Calculated properties

Compound & Symmetry & Case & Method & Remark & Result & experiment \\
\hline
In3AuTi4 & P4/mmm, No. 123 & (110) facet, 10.4 Å thick film & PBEsol & - & γ_surf 1.49 J m⁻² & - \\
CoRuSr2Si2 & P-4m2, No. 115 & neutral Si antisite on the Co site (Si_Co), 24-atom simulation cell & PBEsol & - & DOS near EF (about ±0.4 eV) 0.647 states/eV per atom & - \\
MgWRh6 & P4/mmm & neutral C interstitial, 32-atom cell, from the pure elements & PBEsol & - & E_form -0.43 eV & - \\
Co4RhTi5 & P4/mmm, No. 123 & - & SevenNet-l3i5 (machine-learned potential) & - & c44 39.22 GPa; Hill-averaged Poisson ratio 0.409; longitudinal wave speed cL in a polycrystal 5.519 km/s; isotropic aggregate VS 2.162 km/s; Debye temperature ΘD from the average sound velocity 306.0 K & - \\
Al8CoSc2 & P4/mmm, No. 123 & Ti incorporated on the Sc sublattice (Ti_Sc), 1-in-8 replacement & optB88-vdW & - & DOS near EF (about ±0.4 eV) 0.336 states/eV per atom & - \\
Ga3IrCa & I4mm, No. 107 & - & PBEsol & - & lattice parameter a 4.218 Å; lattice parameter c 10.66 Å & - \\
Sn2Ge4Te7 & R-3m, No. 166 & Si incorporated on the Ge sublattice (Si_Ge) (site 2 of 2), 1-in-16 replacement & rVV10 & - & DOS near EF (about ±0.4 eV) 0.475 states/eV per atom & - \\
PdRuSc2 & P4/mmm, No. 123 & (110) facet, 4.6 Å thick film & r2SCAN+SOC & - & DOS near EF (about ±0.2 eV) 0.482 states/eV per atom & - \\
Zr10Ga6C & P-31m & - & r2SCAN & - & DOS near EF (about ±0.4 eV) 0.752 states/eV per atom & - \\
RbCsTe3 & Cc, No. 9 & As incorporated on the Te sublattice (As_Te) (5-fold site), 1-in-18 replacement & BLYP & - & calculated E_LUMO − E_HOMO 0.132 eV & - \\
CuLaO3 & R-3c, No. 167 & Ta incorporated on the Cu sublattice (Ta_Cu), 1-in-8 replacement & PBEsol & - & energy of substitution -7.94 eV & - \\
wurtzite BP & P6_3mc, No. 186 & - & HSE06@PBE & - & calculated Eg 1.71 eV & BP (F-43m): band gap = 2.0 eV (300 K) \\
Cd4Zn3S5Te2 & R3m & neutral S vacancy (site 1 of 5), 42-atom cell, from the pure elements & HSE06 & doubtful: it includes the strain energy of another functional's geometry & E_form 2.80 eV & - \\
AlCdSbSe & R3m, No. 160 & (11-20) facet, 10.8 Å thick film & HSE12s & - & E_vac − E_CBM 3.72 eV & - \\
Pd4ZrHf2Si4 & C2/m, No. 12 & neutral interstitial Pd (Pd_i), 33-atom cell, μi = μi(pure element) & r2SCAN & - & E_form 2.49 eV & - \\
YC2 & Fmmm & - & PBEsol & - & atomic volume 13.5 Å3/atom & YC2 (I4/mmm): volume = 13.95 Å³/atom (diffraction) \\
VInCaF6 & P312, No. 149 & neutral F-site vacancy (v_F), 27-atom simulation cell & HSE06 & doubtful & calculated widest gap in the density of states around EF 2.337 eV & - \\
Cu4PdPt4 & I4/mmm, No. 139 & (110) facet, 11.3 Å thick film & TM & doubtful: it includes the strain energy of another functional's geometry & γ_surf 2.35 J m⁻² & - \\
Ti6NO & P-31c & (10-11) surface, 8.0 Å film & r2SCAN & - & calculated Eg 0.00 eV & - \\
Al2Ga3ScN6 & R3, No. 146 & - & r2SCAN & - & lattice parameter a 5.591 Å; lattice parameter c 15.25 Å & - \\
Ni2PtMo & Pnma, No. 62 & Au incorporated on the Pt sublattice (Au_Pt), 1-in-8 replacement & N12 & - & DOS near EF (about ±0.4 eV) 0.819 states/eV per atom & - \\
eta-Mn3N2 & I4/mmm, No. 139 & vanadium incorporated on the Mn sublattice (5-fold site), x_V = 16.7% & r2SCAN & not the ground state; doubtful & lattice parameter a 2.921 Å; lattice parameter c 12.16 Å; mean dopant–neighbour distance over the 5 closest atoms 2.057 Å; change in average atomic volume 0.172 % & - \\
Cu4Al3 & R3 & - & r2SCAN & - & atomic volume 12.8 Å3/atom & - \\
NiSeS & R-3m, No. 166 & - & r2SCAN+D3(BJ) & doubtful & lattice parameter c 29.11 Å; average layer spacing d_avg 9.702 Å & - \\
CaSr2Ba3 & Cmmm, No. 65 & - & r2SCAN & - & DOS near EF (about ±0.4 eV) 1.445 states/eV per atom & - \\
body-centered cubic V & - & substitutional Sc dopant (Sc_V), 1-in-32 replacement & r2SCAN & - & DOS near EF (about ±0.4 eV) 1.582 states/eV per atom & - \\
Ga2Ru4Sc3Hf3 & I4/mmm, No. 139 & - & rev-vdW-DF2 & - & DOS near EF (about ±0.4 eV) 0.345 states/eV per atom & - \\
BaMnS2O8 & R-3 & neutral H interstitial, 36-atom cell & PBEsol+DMFT & - & largest long-lived d-shell local moment in the paramagnetic state 4.887 μ_B; largest instantaneous d-electron local moment 4.899 μ_B & - \\
LiSrCuF6 & P312 & - & PBEsol & - & maximum site-projected spin moment 1.129 μ_B & - \\
HgAsP & - & (11-20) film, about 9 Å thick (on the ordered crystal's own axes), with N for the outermost P & HSE06 & - & E_vac − E_CBM 4.34 eV & - \\
Ga2IrSr2 & C2/m, No. 12 & (010) facet, 8.7 Å thick film & HISS & doubtful: it includes the strain energy of another functional's geometry & γ_surf 0.78 J m⁻² & - \\
Ta4N5 & - & (100) film, about 14 Å thick, with O for the outermost N & LDA & - & calculated Eg 0.00 eV & - \\